According to r²SCANh, Li at the Pb position in α-PbO2 (Pbcn, no. 60) (on 1 of 8 sublattice sites) has a calculated largest Eg near the Fermi energy of 0.557 eV, a calculated electronic gap between occupied and empty levels of 0.557 eV, a total magnetic moment per cell of 3 μB and a largest local magnetic moment (spin contribution) of 0.866 μB. When undoped PbO2 (β, P42/mnm) is measured, the optical gap is 1.7 eV. According to HISS, Pb at the Ge position in scheelite-type HfGeO4 (on 1 of 4 sublattice sites) has a calculated largest Eg near the Fermi energy of 5.458 eV and a calculated electronic gap between occupied and empty levels of 5.458 eV. According to DSH, Al at the In position in chalcopyrite AgInS2 (I-42d, no. 122) (on 1 of 8 sublattice sites) has a calculated largest Eg near the Fermi energy of 2.121 eV and a calculated electronic gap between occupied and empty levels of 2.121 eV. Experiment gives undoped AgInS2 (chalcopyrite, I-42d) a band gap of 1.9 eV (298 K, low-temperature form). At the DFT (r2SCAN) level, delafossite CuInO2 (R-3m) shows a calculated largest Eg near the Fermi energy of 0.670 eV and a calculated electronic gap between occupied and empty levels of 0.670 eV. According to DFT-PBEsol, Mo at the Ga position in delafossite CuGaO2 (R-3m, no. 166) (dopant: Mo, 25%) (remark: doubtful) has a calculated largest Eg near the Fermi energy of 0.228 eV. Experiment gives undoped CuGaO2 (R-3m) a band gap of 2.55 eV (powder, optical absorption). According to PBE0-1/3, Sn2Bi10Se9O12 (Amm2, no. 38) (middle dopant pair) has a calculated largest Eg near the Fermi energy of 2.162 eV and a calculated electronic gap between occupied and empty levels of 2.162 eV. According to mTASK, Ga7PAs4Sb2 (Imm2) has a calculated largest Eg near the Fermi energy of 1.029 eV and a calculated electronic gap between occupied and empty levels of 1.029 eV. At the DFT (r2SCAN) level, Al at the Zn position (site 4 of 4) in Be2Zn4SeTe5 (Cm, no. 8) (on 1 of 12 sublattice sites) shows a calculated largest Eg near the Fermi energy of 1.972 eV and a calculated electronic gap between occupied and empty levels of 0.000 eV. According to hybrid DFT (HSE06), Sn substituting for S (site 1 of 3) in Cu2HgSiS4 (Pmn21) (1 in 16) has a calculated largest Eg near the Fermi energy of 1.148 eV and a calculated electronic gap between occupied and empty levels of 1.148 eV. According to DD-r²SCANH, a neutral missing O atom (3-fold site) in LiAlSi2O6 (C222, no. 21) (periodic cell with 40 atoms) has a calculated largest Eg near the Fermi energy of 7.909 eV and a calculated electronic gap between occupied and empty levels of 7.909 eV. According to hybrid DFT (HSE06), Ge at the Zn position (site 2 of 8) in ZnS (P3m1, no. 156) (dopant: Ge, 4.17%) has a calculated largest Eg near the Fermi energy of 2.084 eV and a calculated electronic gap between occupied and empty levels of 2.084 eV. Experimentally, undoped ZnS (β (cubic)) has a band gap of 3.6 eV (direct). According to hybrid DFT (HSE06), neutral interstitial Zr in Ni2ZrSnO6 (R3, no. 146) (periodic cell with 40 atoms) (remark: not the ground state) has a calculated largest Eg near the Fermi energy of 0.691 eV, a calculated electronic gap between occupied and empty levels of 0.674 eV, a total magnetic moment per cell of 14 μB and a largest local magnetic moment (spin contribution) of 1.704 μB. At the AM05 level, Ba at the Rb position in RbCaH2F (P4/mmm, no. 123) (on 1 of 6 sublattice sites) shows a calculated largest Eg near the Fermi energy of 2.696 eV and a calculated electronic gap between occupied and empty levels of 0.000 eV. At the hybrid DFT (HSE06) level, Cu substituting for Zn (site 3 of 4) in Cd3Zn4O7 (Cm) (1 in 12) shows a calculated largest Eg near the Fermi energy of 1.334 eV, a calculated electronic gap between occupied and empty levels of 1.334 eV, a total magnetic moment per cell of 1 μB and a largest local magnetic moment (spin contribution) of 0.756 μB. At the DFT (LDA) level, P at the Te position in Cd4HgSeTe4 (I-4, no. 82) (on 1 of 12 sublattice sites) shows a calculated largest Eg near the Fermi energy of 0.212 eV and a calculated electronic gap between occupied and empty levels of 0.000 eV. At the optPBE-vdW level, a neutral missing Ga atom (site 1 of 4) in Ga4Al2P5As (P3m1, no. 156) (periodic cell with 36 atoms) (remark: doubtful) shows a calculated largest Eg near the Fermi energy of 0.783 eV. According to hybrid DFT (HSE06), Si at the N position (next to 4 In) in In4GaN5 (I-4, no. 82) (on 1 of 15 sublattice sites) has a calculated largest Eg near the Fermi energy of 0.289 eV, a calculated electronic gap between occupied and empty levels of 0.289 eV, a total magnetic moment per cell of 1 μB and a largest local magnetic moment (spin contribution) of 0.263 μB. In the lab, Ga0.2In0.8N (alloy, P63mc) shows a band gap of 0.98 eV (film, 10 K, photoluminescence). According to DFT-PBEsol, LuScHfO5 (Cmc21, no. 36) has a calculated largest Eg near the Fermi energy of 4.592 eV and a calculated electronic gap between occupied and empty levels of 4.592 eV. According to HSEsol, CdZn5SSe5 (P3m1, no. 156) has a calculated largest Eg near the Fermi energy of 2.197 eV and a calculated electronic gap between occupied and empty levels of 2.197 eV. At the hybrid DFT (HSE06) level, MgSiPAs (I212121, no. 24) shows a calculated largest Eg near the Fermi energy of 1.911 eV and a calculated electronic gap between occupied and empty levels of 1.911 eV. At the hybrid DFT (HSE06) level, Cl at the O position (site 1 of 3) in triclinic Sr2MgMoO6 (on 1 of 24 sublattice sites) shows a calculated largest Eg near the Fermi energy of 2.747 eV, a calculated electronic gap between occupied and empty levels of 0.303 eV and a largest local magnetic moment (spin contribution) of 0.710 μB. When undoped Sr2MgMoO6 (P-1) is measured, the optical gap is 2.7 eV (at room temperature, from the onset of optical absorption). At the vdW-DF-cx level, FrKAu4P2 (I-4m2, no. 119) shows a calculated largest Eg near the Fermi energy of 1.094 eV and a calculated electronic gap between occupied and empty levels of 1.094 eV. At the HSE06+D3(BJ) level, a neutral missing S atom (site 2 of 3) in Pt2S3Se (Pm, no. 6) (periodic cell with 24 atoms) shows a calculated largest Eg near the Fermi energy of 0.431 eV and a calculated electronic gap between occupied and empty levels of 0.431 eV. At the DFT-PBEsol level, Be25As2Te27 (Imm2, no. 44) (middle dopant pair) shows a calculated largest Eg near the Fermi energy of 0.761 eV and a calculated electronic gap between occupied and empty levels of 0.000 eV.